Comparing methods with experiment: bulk modulus

### ziesite (Cu2V2O7)
| source | value | notes |
|---|---|---|
| r²SCAN+U | 84 GPa | calculated |
| r²SCAN+U+rVV10 | 84 GPa | calculated |
| r²SCAN | 80 GPa | calculated |
| expt. | 53.9 GPa | single crystal, single-crystal X-ray diffraction in helium |

### scheelite-type YAsO4
| source | value | notes |
|---|---|---|
| r²SCAN | 159 GPa | calculated |
| PET-MAD-S 1.6 (machine-learned potential) | 154.1 GPa | calculated |
| PBEsol | 156.4 GPa | calculated |
| expt. | 149 GPa | powder, 295 K, synchrotron XRD in a diamond-anvil cell |

### KCl (Pm-3m)
| source | value | notes |
|---|---|---|
| PET-MAD-S 1.6 (machine-learned potential) | 21.93 GPa | calculated |
| PBE+D3(BJ) | 22.59 GPa | calculated |
| LDA | 29.9 GPa | calculated |
| expt. | 28.7 GPa | B2, high-pressure phase, extrapolated to zero pressure, static compression |
| expt. | 22.2 GPa | CsCl structure, high-pressure phase, equation-of-state fit extrapolated to zero pressure, high-pressure X-ray diffraction |

### fcc Kr (Fm-3m)
| source | value | notes |
|---|---|---|
| r²SCAN+rVV10 | 4.4 GPa | calculated |
| expt. | 3.5 GPa | fcc, low temperature |
| expt. | 3.44 GPa | solid |
| expt. | 3.45 GPa | solid, 0 K, zero-temperature value |
| expt. | 3.61 GPa | - |